First-principles data

DFT-r2SCAN predicts that W3MoGeSi7 [Pm, No. 6] (-2% equibiaxial strain in (010)) has a D(E) averaged from about 0.4 eV below to about 0.4 eV above EF of 0.100 states/eV per atom and a ⟨σ∥⟩ (tension positive) of -13.30 GPa.
DFT-PBEsol predicts that TlGaTe2 [P4/mmm, No. 123] (remark: doubtful) has a D(E) averaged from about 0.4 eV below to about 0.4 eV above EF of 0.549 states/eV per atom.
WC predicts that shandite-type Co3Sn2S2 (FM state) has a D(E) averaged from about 0.4 eV below to about 0.4 eV above EF of 0.530 states/eV per atom, a spin polarisation near the Fermi level of 18.21 % and a maximum atom-resolved spin moment of 0.296 Bohr magnetons. Experiment gives Co3Sn2S2 (rhombohedral shandite, R-3m) an ordered moment of 0.3 μB (for Co, earlier transport measurements as cited).
DFT-PBE predicts that Hf4ZrTa5Si6 [P3] has a D(E) averaged from about 0.4 eV below to about 0.4 eV above EF of 0.666 states/eV per atom.
WC gives MnFe2Ni9 [P4/mmm, No. 123] (-0.5% equibiaxial strain in (001)) a D(E) averaged from about 0.4 eV below to about 0.4 eV above EF of 0.789 states/eV per atom, a spin polarisation near the Fermi level of -34.80 % and a maximum atom-resolved spin moment of 3.271 Bohr magnetons.
DFT-r2SCAN predicts that In2GaTe2S2 [Pm] (+1% uniaxial strain along [100]) has a D(E) averaged from about 0.4 eV below to about 0.4 eV above EF of 0.249 states/eV per atom.
DFT-PBEsol gives Zr8C3N5 [C2/m] (C2/m order with 54% unlike pairs) a D(E) averaged from about 0.4 eV below to about 0.4 eV above EF of 0.270 states/eV per atom and an energy relative to the Cm ordering of -9.597 meV/atom.
RPBE gives LaRh3 [R-3m] (at 12 GPa) a D(E) averaged from about 0.4 eV below to about 0.4 eV above EF of 0.940 states/eV per atom.
DFT-PBE gives WCoAl10 [R-3, No. 148] (remark: doubtful) a D(E) averaged from about 0.4 eV below to about 0.4 eV above EF of 0.470 states/eV per atom.
DFT (LDA) predicts that LiRu6P4 [P-6m2, No. 187] has a D(E) averaged from about 0.4 eV below to about 0.4 eV above EF of 0.574 states/eV per atom.
DFT-r2SCAN gives ZrPbSi2Ge4 [Pm, No. 6] a D(E) averaged from about 0.4 eV below to about 0.4 eV above EF of 0.358 states/eV per atom.
DFT-PBEsol predicts that CoAg [P63/mmc, No. 194] (treated as non-magnetic) (remark: doubtful) has a D(E) averaged from about 0.4 eV below to about 0.4 eV above EF of 1.931 states/eV per atom.
DFT-PBE predicts that Ta4NiAl11 [C222, No. 21] (-1% equibiaxial strain in (001)) has a D(E) averaged from about 0.4 eV below to about 0.4 eV above EF of 0.367 states/eV per atom.
DFT-PBE predicts that Co3Pd [Imm2, No. 44] (FM state) has a D(E) averaged from about 0.4 eV below to about 0.4 eV above EF of 1.011 states/eV per atom, a spin polarisation near the Fermi level of -70.08 % and a maximum atom-resolved spin moment of 1.840 Bohr magnetons.
DFT-PBE predicts that HfWN2 [P-6] (+2.25% biaxial strain in the (0001) plane) has a D(E) averaged from about 0.4 eV below to about 0.4 eV above EF of 0.169 states/eV per atom, a strain energy Es of 21.41 meV/atom and a ⟨σ∥⟩ (tension positive) of 12.86 GPa.
optB88-vdW predicts that Hf3AlC2 MAX phase has a D(E) averaged from about 0.4 eV below to about 0.4 eV above EF of 0.254 states/eV per atom.
vdW-DF predicts that MnFe2Co4Ni5 [Pmmm, No. 47] (+3.6% uniaxial strain parallel to [001]) has a D(E) averaged from about 0.4 eV below to about 0.4 eV above EF of 1.012 states/eV per atom, a spin polarisation near the Fermi level of -25.70 % and a maximum atom-resolved spin moment of 2.757 Bohr magnetons.
DFT (LDA) gives VNbO4 [Pmma, No. 51] (+3% uniaxial strain parallel to [010]) a D(E) averaged from about 0.4 eV below to about 0.4 eV above EF of 0.454 states/eV per atom, a spin polarisation near the Fermi level of 41.17 % and a maximum atom-resolved spin moment of 1.388 Bohr magnetons.
DFT-r2SCAN gives Co2Si-type Ni2Ge (-1% equibiaxial strain in (100)) a D(E) averaged from about 0.4 eV below to about 0.4 eV above EF of 0.445 states/eV per atom.
DFT-PBEsol gives Mn3Ni6InGa2 [P-3m1, No. 164] a D(E) averaged from about 0.4 eV below to about 0.4 eV above EF of 0.689 states/eV per atom, a spin polarisation near the Fermi level of -27.53 % and a maximum atom-resolved spin moment of 3.429 Bohr magnetons.
DFT-PBEsol gives W8SiCN6 [Fmm2, No. 42] (-2% uniaxial strain parallel to [100]) a D(E) averaged from about 0.4 eV below to about 0.4 eV above EF of 0.420 states/eV per atom, a strain energy Es of 7.857 meV/atom and a uniaxial stress (tension positive) of -11.37 GPa.
DFT-PBE gives Ag5SnPbO6 [P312, No. 149] (-0.75% uniaxial strain parallel to [11-20]) a D(E) averaged from about 0.4 eV below to about 0.4 eV above EF of 0.125 states/eV per atom, a strain energy Es of 0.186 meV/atom and a uniaxial stress (tension positive) of -0.567 GPa.
DFT-PBE gives TiNbCN [Cm] a D(E) averaged from about 0.4 eV below to about 0.4 eV above EF of 0.344 states/eV per atom.
r²SCAN+D3(BJ) predicts that WReS4 [P21/m] (at 3 GPa) has a D(E) averaged from about 0.4 eV below to about 0.4 eV above EF of 0.305 states/eV per atom.
DFT-PBEsol predicts that Sr3Hf2NbO9 [P4/mmm, No. 123] has a D(E) averaged from about 0.4 eV below to about 0.4 eV above EF of 0.153 states/eV per atom.
optB88-vdW predicts that La-123 (Ba2LaCu3O7) (remark: doubtful) has a D(E) averaged from about 0.4 eV below to about 0.4 eV above EF of 0.375 states/eV per atom.
PBE+D3(BJ) predicts that ReMo3S8 [Imm2, No. 44] has a D(E) averaged from about 0.4 eV below to about 0.4 eV above EF of 0.242 states/eV per atom.
DFT-PBE gives TaNbMo2Ir4Si4 [Pm] (-2.4% biaxial strain in the (001) plane) a D(E) averaged from about 0.4 eV below to about 0.4 eV above EF of 0.512 states/eV per atom, a spin polarisation near the Fermi level of 3.46 % and a maximum atom-resolved spin moment of 0.254 Bohr magnetons.
DFT-PBE predicts that ZrWB4 [P-6m2, No. 187] has a D(E) averaged from about 0.4 eV below to about 0.4 eV above EF of 0.192 states/eV per atom.
DFT-r2SCAN predicts that Nb3MoSe8 [Pmm2, No. 25] (-1.5% equibiaxial strain in (010)) (remark: doubtful: the k-mesh, or the interpolation on it, may be too coarse) has a D(E) averaged from about 0.4 eV below to about 0.4 eV above EF of 0.595 states/eV per atom.
DFT (LDA) predicts that In2Al4N5Sb [P3m1, No. 156] has a D(E) averaged from about 0.4 eV below to about 0.4 eV above EF of 0.117 states/eV per atom.
revPBE gives HfTaO4 [P21/c, No. 14] (remark: doubtful) a D(E) averaged from about 0.4 eV below to about 0.4 eV above EF of 0.471 states/eV per atom.